Simulation summary

1. α-SnS (010), slab thickness = 8.1 Å: DFT (PBE) ionization energy 5.07 eV; vs lab value: SnS (Pnma): ionisation energy = 4.71 eV (single crystal, 300 K, XPS)
2. GeSb₂Se₂Te₂, neutral Te-on-Se antisite (Te_{Se}) (3-fold site) in a sheet, supercell of 28 atoms: RPBE (remark: doubtful) ionization energy 5.45 eV
3. InGaAl₂N₄ (010) in Cm, slab thickness = 6.5 Å: DFT (LDA) ionization energy 5.86 eV
4. wurtzite H₄NF (101̄0), slab thickness = 11.3 Å: DFT (r2SCAN) ionization energy 7.09 eV
5. MgCd₃ZnTe₅ (112̄0) in R3m, slab thickness = 6.8 Å: DFT (PBEsol) ionization energy 5.34 eV
6. LaBiO2I2, As substituting for Bi in a sheet, 1 in 4: DFT (PBEsol) (remark: doubtful) ionization energy 6.50 eV
7. 2H beta-GaSe, 2D sheet, thickness 1 layer: PBE+D3(BJ) ionization energy 5.86 eV; vs lab value: GaSe (P-6m2): ionisation energy = 5.4 eV (ultraviolet photoemission in ultrahigh vacuum)
8. ferroelectric orthorhombic ZrO₂ (100), slab thickness = 10.5 Å: DFT (PBEsol) ionization energy 7.34 eV
9. Li₃N (101̄0) in P6/mmm, slab thickness = 9.4 Å: DFT (r2SCAN) ionization energy 2.87 eV
10. α-quartz SiO₂ (0001), slab thickness = 7.4 Å: DFT (PBE) ionization energy 8.45 eV; vs lab value: SiO2 (amorphous): ionisation energy = 9.4 eV
11. Al₅P₂As₃ (010) in Cm, slab thickness = 5.9 Å: DFT (PBE) ionization energy 5.35 eV
12. MgCd₃Te₄ (112̄0) in R3m, slab thickness = 4.6 Å: DFT (PBEsol) ionization energy 5.51 eV
13. In3P2As in I-4m2, (100) surface, 4.3 Å film: hybrid DFT (HSE06) ionization energy 5.65 eV
14. Ga₅As₄Sb (100) in Imm2, slab thickness = 8.2 Å: PBE0@PBE ionization energy 5.54 eV
15. CsTlClI (110) in P4mm, slab thickness = 10.6 Å: DFT (LDA) ionization energy 5.24 eV
16. rhombohedral Al₄C₃ (112̄0) in R3̄m, slab thickness = 5.0 Å: PBE+D3(BJ) ionization energy 4.50 eV
17. WMoO₆ in Pm, 2D sheet, 2-layer stack: DFT (LDA) (remark: doubtful) ionization energy 7.96 eV
18. In₂TeSe, 2D sheet: DFT (PBEsol) ionization energy 5.02 eV
19. AlBN₂ (112̄0) in P3m1, slab thickness = 7.1 Å: hybrid DFT (HSE06) ionization energy 5.74 eV
20. CaPb₃I₈ in P3̄m1, 2D sheet, thickness 1 layer: PBE+D3(BJ) ionization energy 6.35 eV
21. HfS₂, 2D sheet: DFT (PBEsol) ionization energy 6.41 eV
22. GeP in C2/m, 2D sheet, 3-layer stack: DFT (LDA) ionization energy 4.84 eV
23. Ge₄S₂SeTe (010) in Cm, slab thickness = 9.9 Å: DFT (PBE) ionization energy 4.86 eV
24. Janus SnSSe, 2D sheet, 2-layer stack: vdW-DF2 (remark: doubtful) ionization energy 6.51 eV